Computed values

* K2Mn3F8 [C2/m], (31-1) surface: r2SCAN+U surface energy 0.34 J/m2
* GeO₈Zr₃ [I4̄2m]: r2SCAN+rVV10 share of the equilibrium shape on {001} 10.1 %
* α-cristobalite SiO2 [P41212], interstitial H: the study of a defect (r2SCAN, against HSE06's band edges) defect's formation energy in mid-gap, under the growth that favours it 2.15 eV
* Nb₅Si₃ [P6₃/mcm], Se in an interstitial position: r2SCAN binding energy of one added Se atom 1.22 eV, volume that one added Se atom takes up 14.8 Å³, change of the cell's net moment with one Se atom added 0.00 μB
* Ba₃FeO₉Ru₂ [P6₃/mmc]: r2SCAN volume 13.4 Å³/atom
* AlAs₈In₇ [F4̄3m]: r2SCAN+rVV10 magnetic moment 0.00 μB/atom
* TiW₈ [I4/mmm]: r2SCAN formation energy -0.06 eV/atom
* BrHf [R3̄m], (0001) slab: r2SCAN+rVV10 surface energy 0.15 J/m2
* BaZnO2 [P3121]: r2SCAN elongation of the equilibrium shape 1, flatness of the equilibrium shape 1.16, share of the equilibrium shape on its main form of face 22 %, mean surface energy of the equilibrium shape 0.91 J/m², formation energy of a 5 nm particle -2.144 eV per atom, sphericity of the equilibrium shape 0.97
* Zn3TeSe2 [Imm2]: r2SCAN+rVV10 density 5.50 g/cm³, energy above competing phases 16 meV/atom, cohesive energy 2.87 eV/atom
* NdCrO4 [I41/amd]: r2SCAN (remark: 4f moments left out) largest atomic moment 0.72 μB, magnetisation 0.00 T, lead of parallel spins over the best other order -16 meV per magnetic atom [experiment: ordered moment = 0.66 μB (for Cr, 2 K, powder neutron diffraction)]
* Ag₇Al₃ [Pmmn], (100) slab: r2SCAN surface energy 1.03 J/m2
* TeZn [F4̄3m], (110) slab: r2SCAN semilocal ionisation energy 5.40 eV, semilocal electron affinity 3.69 eV [experiment: ionisation energy = 5.76 eV ((110) face); TeZn (F-43m): electron affinity = 3.5 eV (300 K)]
* nisbite (NiSb₂): r2SCAN formation energy -0.19 eV/atom [experiment: formation enthalpy = -74.1 kJ/mol, or -0.256 eV/atom (ε)]
* CdZn4O5 [I-4m2]: r2SCAN density 5.97 g/cm³, energy above competing phases 37 meV/atom, cohesive energy 3.61 eV/atom
* Ba₂Fe₆O₁₁ [Pnnm], Co in an interstitial position: r2SCAN+U binding energy of one added Co atom -1.77 eV, volume that one added Co atom takes up 14.3 Å³, change of the cell's net moment with one Co atom added 3 μB
* Ag₁₆In₁₅NbSe₈Te₂₄ [P1]: r2SCAN+rVV10 (remark: the magnetic order is undecided) magnetic moment 0.03 μB/atom
* GeMg₂N₄Sn [Pmn2₁], Mg self-interstitial: a hydrogen-like model (on r2SCAN's band mass) (remark: a hydrogen-like estimate) defect's donor level, below the conduction-band bottom 0.03 eV, defect's deepest level, from the nearer band edge 0.14 eV
* CGe₁₁N₁₆ [Pm]: r2SCANh computed band gap 3.14 eV
* OsRe₂Si₃Ti₃ [Amm2]: r2SCAN density 10.28 g/cm³, energy above competing phases -4 meV/atom, cohesive energy 6.51 eV/atom, states at Fermi level 0.24 per eV per atom
* F₈O₄₀STi₈Tl₈W₇ [C2]: r2SCANh magnetic moment 0.00 μB/atom
* Al₂O₄Sr [C2]: r2SCAN+rVV10 magnetic moment 0.00 μB/atom
* CdGd₂Mg₃ [P6₃/mmc]: r2SCAN bulk modulus 46 GPa
* B₂O₆Sr₃ [R3̄c]: r2SCAN depth of the self-trapped hole's level 2.13 eV, hole self-trapping energy 0.753 eV